{"formula": "tetragonal CuO", "sg": "P4_2/mmc, No. 131", "xc": "SevenNet-l3i5 (machine-learned potential)", "atomic volume [Å^3/atom]": 11, "measured": "CuO (C2/c): volume 10.13 Å³/atom (diffraction)"}
{"formula": "tetragonal TlAlH4", "sg": "P4/mmm, No. 123", "xc": "PBE", "atomic volume [Å^3/atom]": 12}